Calculated properties

Task: estimate the PBEsol result for tetragonal lithium lutetium chloride LiLuCl4 (space group #88) (+1.2% isotropic strain within the (100) plane).
Answer: total energy per atom referenced to zero strain 0.948 meV atom⁻¹ and half-trace of the in-plane stress tensor (compression negative) 0.811 GPa

Task: estimate the SCAN result for rhombohedral indium gallium aluminum phosphide InGaAl3P5 (space group #160) (+3.6% isotropic strain within the (0001) plane).
Answer: harmonic mean of the directional hole effective masses 0.320 m0, total energy per atom referenced to zero strain 31.19 meV atom⁻¹ and half-trace of the in-plane stress tensor (compression negative) 6.004 GPa

Task: estimate the PET-OMat-S (machine-learned potential) result for trigonal Au-Pb-Bi compound AuPbBi (space group #156) (-1% isotropic strain within the (0001) plane).
Answer: total energy per atom referenced to zero strain 0.851 meV atom⁻¹ and half-trace of the in-plane stress tensor (compression negative) -0.449 GPa

Task: estimate the PBEsol+DMFT result for RuCo2Ni (space group Cm) (+4.5% biaxial strain in the (010) plane).
Answer: maximum PM-phase persistent d-shell moment 0.871 Bohr magnetons, largest instantaneous d-shell moment m_inst 1.662 Bohr magnetons and m*/m_band 2.195

Q: What does HSE06 give for tetragonal yttrium orthoniobate (at p = 6 GPa)?
A: The V/N is 11.8 Å³ per atom.
Experiment gives YNbO4 (C2/c) at ambient pressure a volume of 12.36 Å³/atom (diffraction).

Task: estimate the r2SCAN+rVV10 result for Ga5B3N7As (space group P3m1).
Answer: density of electronic states g(E) within roughly 0.4 eV on either side of the Fermi level 0.074 states/eV per atom

Task: estimate the PBEsol result for tetragonal magnesium cadmium telluride MgCd3Te4 (space group #115).
Answer: computed smallest valence-to-conduction band gap at the same k-point 1.038 eV

Task: estimate the LDA result for C5H4N2O2 (space group P21/m) (at 1 GPa) (remark: doubtful).
Answer: conduction-band effective mass 3.14 m0

Q: What does PBEsol give for rhombohedral hafnium tantalum niobium carbide HfTa2NbC3 (space group #160)?
A: The density of electronic states g(E) within roughly 0.2 eV on either side of the Fermi level is 0.484 states/eV per atom.

Task: estimate the r2SCAN result for perovskite SrNbNO2.
Answer: arithmetic mean of the Voigt and Reuss shear moduli 121.1 GPa, Hill Young's modulus EH 298.5 GPa, energy difference ΔE with respect to the Ima2 phase 61.20 meV atom⁻¹, polycrystalline Poisson's ratio ν (Hill average) 0.233 and longitudinal sound speed in the polycrystalline material 7.759 km/s

Task: estimate the SCAN result for triclinic C12H10Cl2HgN2O4 (space group #2) (-4.5% (001) biaxial strain, out-of-plane dimension fixed).
Answer: computed smallest valence-to-conduction band gap at the same k-point 2.586 eV

Q: What does SOGGA11 give for Rh4CoNiAl6 (space group C2/m)?
A: The ΔEf is -0.92 eV/atom.

Q: What does r2SCAN give for rhombohedral SnGe3Si6 (space group #160)?
A: The V/N is 22.2 Å³ per atom.

Task: estimate the TM result for SnBr2O3S2 (space group P3121) (remark: doubtful: it includes the strain energy of another functional's geometry).
Answer: ΔEf -0.76 eV/atom

Task: estimate the HISS result for TiRu4Ge3 (space group I4/mmm).
Answer: density of electronic states g(E) within roughly 0.2 eV on either side of the Fermi level 0.114 states/eV per atom

Q: What does PBEsol give for monoclinic SnCd5Se5Te (space group #10) (at p = 3 GPa)?
A: The density of electronic states g(E) within roughly 0.4 eV on either side of the Fermi level is 0.155 states/eV per atom.